Formula; Space group; Case; lab value; Theory; Remark; Result
chromium(II) fluoride; P2₁/c, No. 14; -; a = 3.505 Å (diffraction cell quoted from ICSD 31827, on the paper's own axes); PBE+D3; D3 may have made this false; "lattice parameter along the a axis 3.651 angstrom; unit cell dimension b 4.632 angstrom; cell length c 5.496 angstrom; angle β between lattice vectors a and c 121.28 degrees"
carlinite (thallium(I) sulfide); -; -; Tl2S (R-3): formation enthalpy -22.7 kcal/mol, or -0.328 eV/atom (298 K); r²SCAN+rVV10, corrected for spin-orbit coupling; -; formation enthalpy -0.35 eV atom⁻¹
Mo₅Ge₃; P6₃/mcm, No. 193; -; -; rVV10; -; spin magnetic moment of Mo 0.00 μ_B
L12 uranium trialuminide; -; -; a = 4.253 Å (diffraction); LAK; -; lattice parameter along the a axis 4.313 angstrom
lead fluoride; Fm-3m, No. 225; -; zone-centre LO phonon 338 cm⁻¹ (fluorite, 298 K); r²SCAN+D4; -; "NAC-corrected ω_max at Γ 323 cm-1; long-wavelength LO phonon frequency ωLO 323 cm-1"
sodium nitrite; Imm2, No. 44; -; optical gap 3.14 eV (293.15 K, optical absorption edge); r²SCAN0; -; calculated smallest direct gap 5.74 eV
DyNiSb; F-43m; -; -; DFT-HSE06; -; formation enthalpy -1.08 eV atom⁻¹
barium gadolinium niobate double perovskite; I4/m, No. 87; -; -; DFT-PBE; -; electronic part of the relative permittivity (εel) 4.96
δ-TiH2; Fm-3m; -; volume 7.42 Å³/atom (diffraction); DFT-r2SCAN; -; cell volume per atom 7.1 Å³ per atom
samarium scandate; Pnma, No. 62; on the r2SCAN structure; SmScO3 (Pnma): band gap 5.55 eV (film, ellipsometry); CAM-B3LYP; 4f levels left out; calculated smallest direct gap 9.46 eV
Ca2AlNbO6; P21/c; -; -; r²SCAN0; -; calculated band gap 6.30 eV
CsInTe₂; C2/c, No. 15; -; -; DFT-HSE06; -; "lattice parameter along the a axis 12.588 angstrom; unit cell dimension b 12.589 angstrom; cell length c 18.313 angstrom; angle β between lattice vectors a and c 99.86 degrees"
thenardite (Na2SO4); Fddd; -; refractive index 1.477 (thenardite, at 589 nm), size of the birefringence 0.013 (thenardite); DFT-HSE06; of the electrons alone, at long wavelengths; "index of refraction 1.46; birefringence 0.0147"
KAg₂SbS₄; I-42m, No. 121; -; a = 6.886, c = 8.438 Å (crystal structure determination); DFT-PBEsol; -; "lattice parameter along the a axis 6.698 angstrom; cell length c 8.803 angstrom"
triiron silicide; Fm-3m, No. 225; -; saturation moment per atom 1.15 μB (D0_3, polycrystal, 300 K, MPMS magnetometry); BLYP; -; total magnetic moment per atom 1.27 μ_B/atom
calcite-type iron borate; -; -; -; HSE06+D3; D3 may have made this false; calculated smallest direct gap 3.71 eV
orthorhombic CaCl2; Pnnm; -; volume 28.09 Å³/atom (diffraction); HSE06+D3; -; cell volume per atom 26.9 Å³ per atom
MgCr2O4; Fd-3m; -; ordered moment 2.2 μB (spinel, for Cr); DFT-r2SCAN; -; spin magnetic moment of Cr 2.41 μ_B
ErPdSb; F-43m; -; -; AM05; -; bulk modulus B0 103 GPa
NaSb; P2₁/c, No. 14; on the r2SCAN+rVV10 structure; band gap 0.8 eV (monoclinic, approximate); PBEsol with ACBN0's U's; with no U on a p shell; calculated band gap 0.36 eV
rutile CrO2; P42/mnm; -; -; HSEsol; -; spin magnetic moment of Cr 1.78 μ_B
uranium nitride; Fm-3m, No. 225; -; -; SCAN; -; total magnetic moment per atom 0.67 μ_B/atom
NbRh3; Pm-3m; -; -; revPBE; -; "elastic constant C33 385 GPa; elastic constant C44 175 GPa; elastic constant C66 175 GPa"
tungsten oxytetrachloride; I4, No. 79; -; volume 23.94 Å³/atom (diffraction); PET-OMATPES (a learned potential that was trained on r²SCAN), at its own relaxed structure and not DFT's; -; cell volume per atom 25.6 Å³ per atom